DFT results

Task: estimate the WC result for a two-dimensional structure of niobium diselenide.
Answer: work function 5.63 eV

Task: estimate the PBE0@PBE result for O4SiSn (space group Cmmm) (+1.6% uniaxial deformation along [100], cell otherwise fixed).
Answer: calculated band gap 4.52 eV

Task: estimate the GGA-PBEsol result for VN (space group P-62m).
Answer: density of states within about 0.2 eV of the Fermi level 0.282 states/eV per atom

Task: estimate the GGA-PBEsol result for HfNbTi2O8 (space group Cm) (remark: doubtful).
Answer: density of states within about 0.4 eV of the Fermi level 0.295 states/eV per atom

Task: estimate the r²SCAN result for AlInN2 (space group P4/mmm).
Answer: calculated smallest direct gap 3.039 eV
Experimentally, Al0.5In0.5N (alloy, wurtzite, P63mc) has an optical gap of 2.56 eV (film, sputtered on sapphire, degenerate n-type 10^20-10^21 cm-3, Burstein-Moss shifted).

Q: What does GFN1-xTB (tight binding) give for GaIn3N4 (space group Pm) (uniaxial strain ∥ [010]: +1.6%)?
A: The volume is 16.2 Å³ per atom.

Q: What does rev-vdW-DF2 give for nickel thiophosphate (space group C2/m)?
A: The shortest distance from S to its first shell of neighbours is 2.050 Å and the longest distance from S to its first shell of neighbours is 2.054 Å.

Q: What does SevenNet-l3i5 (machine-learned potential) give for In8N7Sb (space group Cm)?
A: The formation energy is 0.18 eV per atom.

Q: What does GGA-PBEsol give for HfNiSi4Ti2 (space group Pm) (uniaxial strain ∥ [001]: -0.5%)?
A: The longest distance from Si to its first shell of neighbours is 2.794 Å and the mean transverse strain is 0.181 %.

Task: estimate the r²SCAN result for HfO8Sn3 (space group I-42m) (under 2.5 GPa pressure).
Answer: hole mass (harmonic mean over directions) 1.567 m_e

Task: estimate the GGA-PBEsol result for GdScTe2 (space group R-3m).
Answer: formation energy -1.31 eV per atom

Task: estimate the vdW-DF result for yttrium niobate (space group P-4m2) (under 5 GPa pressure).
Answer: calculated smallest direct gap 2.118 eV
In the lab, YNbO4 (C2/c) at ambient pressure shows a band gap of 4.1 eV (powder, absorption edge and luminescence excitation).

Task: estimate the GFN1-xTB (tight binding) result for C2GeSi3 (space group P3m1) (under 15 GPa pressure).
Answer: volume 13.4 Å³ per atom

Task: estimate the r²SCAN+D3(BJ) result for Re2SSe7W2 (space group Pm).
Answer: volume 20.1 Å³ per atom

Q: What does PBE+D3(BJ) give for Nb3S8W (space group P-6m2) ((0001) biaxial strain, ε = -1%) (remark: doubtful)?
A: The density of states within about 0.4 eV of the Fermi level is 0.511 states/eV per atom.

Task: estimate the GGA-PBE result for Ba2F3Hf2N3 (space group P-4m2).
Answer: lattice constant a 4.243 Å, lattice constant c 8.801 Å, density 7.658 g/cm³ and mean distance to the nearest neighbour 2.297 Å

Task: estimate the DFT-LDA result for Pt2SSeTe2 (space group P3m1).
Answer: density of states within about 0.2 eV of the Fermi level 0.308 states/eV per atom

Q: What does GGA-PBE give for rock-salt potassium iodide (under 6 GPa pressure)?
A: The calculated band gap is 4.40 eV.
In the lab, KI (Fm-3m) at ambient pressure shows a band gap of 6.3 eV (direct).

Q: What does PBE+U give for Ga12Gd4Ir (space group Im-3m)?
A: The formation energy is -0.59 eV per atom.

Task: estimate the GFN1-xTB (tight binding) result for rock-salt silver(I) chloride (space group Fm-3m).
Answer: bulk modulus 63 GPa
In the lab, AgCl (Fm-3m) shows a bulk modulus of 44 GPa.

Task: estimate the GGA-PBE result for Fe3Ni5 (space group Pmm2) (-0.5% biaxial strain in the (001) plane).
Answer: density of states within about 0.2 eV of the Fermi level 0.980 states/eV per atom, spin polarisation near the Fermi level -64.31 %, largest spin moment on one atom 2.657 μB, energy relative to the unstrained cell 0.707 meV/atom and mean in-plane stress, positive in tension -1.734 GPa

Task: estimate the GFN1-xTB (tight binding) result for GeSi7 (space group Cm).
Answer: calculated band gap 0.42 eV

Task: estimate the MACE-MPA-0 (machine-learned potential) result for Al2Ga4N3P3 (space group Cm) ((100) biaxial strain, ε = -4.5%).
Answer: volume 14.9 Å³ per atom

Task: estimate the PET-OMAD-S (machine-learned potential) result for InSb6Sc2Y3 (space group P3m1).
Answer: bulk modulus 62 GPa

Q: What does GGA-PBE give for GeN8Si2Sn3 (space group Pm) ((010) biaxial strain, ε = +0.8%)?
A: The energy relative to the unstrained cell is 1.689 meV/atom and the mean in-plane stress, positive in tension is 2.574 GPa.

Q: What does MACE-MPA-0 (machine-learned potential) give for MnFeCoNi (space group Pmm2)?
A: The bulk modulus is 129 GPa.

Task: estimate the GGA-PBE result for CdO2Zn (space group Cm) ((001) biaxial strain, ε = -1%).
Answer: longest distance from Cd to its first shell of neighbours 2.256 Å and strain normal to the (001) plane 1.156 %

Q: What does GGA-PBEsol give for Fe2Ni3 (space group R-3m) ((0001) biaxial strain, ε = +1.5%) (remark: doubtful)?
A: The magnetic moment is 1.37 μB per atom.
In the lab, unstrained Fe0.4Ni0.6 (alloy, Fm-3m) shows a saturation moment per atom of 1.45 μB.

Q: What does MACE-MPA-0 (machine-learned potential) give for CrHf2N4Ti (space group P2/m)?
A: The formation energy is -1.42 eV per atom.

Q: What does MACE-MPA-0+D3(BJ) (machine-learned potential) give for stannous oxide (space group Cmc2_1) (under 1.5 GPa pressure) (remark: doubtful: it relaxed to a cell whose proportions differ from the given one's by over 8%)?
A: The volume is 17.3 Å³ per atom.
Experiment gives SnO (Cmc21) at ambient pressure a volume of 19.88 Å³/atom (diffraction).

Q: What does PBE+D3(BJ) give for S7SeTaW3 (space group P3m1) (lattice parameters set to W3VS7Se values)?
A: The mean distance to the nearest neighbour is 2.424 Å and the mean distance from the Ta site to its 6 nearest neighbours is 2.438 Å.

Q: What does GGA-PBEsol give for stranskiite (As2CuO8Zn2) ((010) biaxial strain, ε = +2.25%)?
A: The lattice constant a is 5.213 Å, the lattice constant b is 5.252 Å, the lattice constant c is 6.889 Å, the density is 4.874 g/cm³, the mean distance to the nearest neighbour is 1.769 Å and the shortest distance from Cu to its first shell of neighbours is 1.911 Å.
In experiments on unstrained As2CuO8Zn2 (stranskiite, P-1), the density is 5.23 g/cm³.